copper aluminum telluride (CuAlTe2) (R-3m, #166) by r2SCAN meta-GGA → volume per atom 28.6 Å^3/atom
fluorite calcium difluoride, under biaxial strain of +1% in the (111) plane by PET-OMat-S (machine-learned potential) → volume per atom 14.1 Å^3/atom [expt.: unstrained CaF2 (Fm-3m): volume 13.58 Å³/atom (diffraction)]
Li2PdAl (F-43m, #216) by DFT-LDA → volume per atom 13.3 Å^3/atom [expt.: volume 13.72 Å³/atom (diffraction)]
B1 lead sulphide, under biaxial strain of +3% in the (001) plane by DFT (PBEsol) → volume per atom 27.1 Å^3/atom [expt.: unstrained PbS (Fm-3m): volume 25.98 Å³/atom (200 K, diffraction)]